First-principles data

Compound & Symmetry & Case & Method & Remark & Result & expt. \\
\hline
TaAgPtPd & #119 & - & r²SCAN & - & room-temperature resistivity 53.0 μΩ·cm & - \\
BaCaBeSb2 & Cmc21 & - & HSE06 & - & theoretical E$_{g}$ (direct) 0.847 eV & - \\
FeRhPt4 & Amm2 & on the lattice of FeRhNi4 & PBEsol & - & net magnetization 0.58 μB/atom & - \\
TiIrGe & P63/mmc & - & LDA & doubtful & density of states within about 0.2 eV of the Fermi energy 0.616 states/eV per atom & - \\
cadmium sulphide & #136 & -3.6% [110] uniaxial strain & r2SCAN+D4 & - & E(ε) − E(0) 4.122 meV atom⁻¹; applied uniaxial stress (σ > 0 for tension) -1.338 GPa & - \\
Ba2AgCu & R3m & -1% biaxial strain in the (11-20) plane & HISS & - & cell volume per atom 40.1 Å^3/atom & - \\
CsBrF$_{2}$ & #58 & under biaxial strain of +1% in the (010) plane & WC & - & E(ε) − E(0) 0.403 meV atom⁻¹; direction-averaged in-plane stress σ$_{ip}$ (positive for tension) 0.224 GPa & - \\
ordered Sn$_{0.5}$Ge$_{0.2}$Si$_{0.3}$ & #160 & - & PET-OMAD-S (machine-learned potential) & without LO-TO splitting & highest Γ-point phonon frequency 375 cm-1 & - \\
NaPtPS$_{4}$ & #140 & pressure: 0.5 GPa & PBEsol & - & theoretical band gap 1.34 eV & - \\
Sr$_{2}$CN$_{2}$ClBr & #8 & - & PBEsol & doubtful & directionally averaged hole effective mass (harmonic mean) 1.684 m₀ & - \\
Pt3TeSSe4 & P3m1 & (0001)-plane biaxial strain: -1% & rVV10 & - & cell volume per atom 22.0 Å^3/atom & - \\
Cu5Al3 & Cmmm & - & rMS-RPBEl & - & density of states within about 0.2 eV of the Fermi energy 0.183 states/eV per atom & - \\
Zr$_{3}$SSe$_{5}$ & #156 & - & r2SCAN+D3(BJ) & - & theoretical band gap 0.66 eV & - \\
InGa3P4 & R3m & on the lattice of InGa3As4 & HSE06 & - & theoretical band gap 1.18 eV & - \\
ordered Si$_{0.5}$Ge$_{0.5}$ & #187 & - & HSEsol & doubtful: it includes the strain energy of another functional's geometry & energy relative to zinc blende 9.18 meV atom⁻¹ & - \\
purple plague (AuAl$_{2}$) & - & - & r²SCAN & - & ΔH$_{f}$ -0.49 eV per atom & formation enthalpy = -30.2 kcal/mol, or -0.437 eV/atom (298 K) \\
Zr$_{3}$Ti$_{3}$Al$_{2}$Si & #189 & - & HSE06 & - & ΔH$_{f}$ -0.53 eV per atom & - \\
Mg$_{2}$Cd$_{4}$S$_{3}$Se$_{3}$ & #10 & - & r²SCAN & - & cell volume per atom 20.9 Å^3/atom & - \\
Cs$_{2}$Cu$_{2}$SSe & #38 & - & r²SCAN & - & cell volume per atom 35.3 Å^3/atom & - \\
Ta$_{4}$WRe & #123 & - & HSEsol & - & cell volume per atom 16.6 Å^3/atom & - \\
Cs$_{3}$FCl$_{2}$ & #164 & - & r²SCAN & - & conduction-band effective mass 0.42 m₀ & - \\
InGaAl2Sb2As2 & Cm & +1.2% uniaxial strain along [010] & PBEsol & - & cell volume per atom 27.1 Å^3/atom & - \\
Cs$_{2}$AgRhCl$_{6}$ & #164 & - & LDA & - & average electronic part of the relative permittivity 3.443; zero-frequency electronic refractive index (directional average) 1.855 & - \\
In$_{2}$GaSb$_{3}$ & #156 & - & HSE06 & doubtful: it includes the strain energy of another functional's geometry & ΔH$_{f}$ -0.21 eV per atom & - \\
Ca6TiO8 & Fm-3m & - & TASK & - & theoretical band gap 4.53 eV & - \\
Zn$_{3}$CdO$_{2}$SeS & #1 & - & LDA & - & theoretical band gap 0.53 eV & - \\
Ti$_{6}$CoSe$_{2}$ & #189 & - & PBEsol & - & B$_{0}$ 150 GPa & - \\
Ba$_{2}$ZnO$_{3}$ & #71 & - & rigid-ion Morse (force field) & - & cell volume per atom 17.5 Å^3/atom & Ba2ZnO3 (C2/c): volume = 17.36 Å³/atom (diffraction) \\
cadmium orthogermanate & #121 & - & r2SCAN+D3(BJ)-ATM & - & cell volume per atom 16.0 Å^3/atom & Cd2GeO4 (Pnma): volume = 13.54 Å³/atom (diffraction) \\
Rb$_{4}$HClBr$_{2}$ & #10 & - & PBEsol & doubtful & conduction-band effective mass 0.85 m₀ & - \\
SrBi$_{2}$HfO$_{6}$ & #146 & pressure: 9 GPa & r2SCAN+D3(BJ) & - & cell volume per atom 14.1 Å^3/atom & - \\
TiMoS3Se & Cm & on the lattice of TiZrS3Se & MN15-L & - & density of states within about 0.2 eV of the Fermi energy 0.286 states/eV per atom; near-E$_{F}$ spin polarization 99.56 %; largest local magnetic moment (spin contribution) 2.070 μB & - \\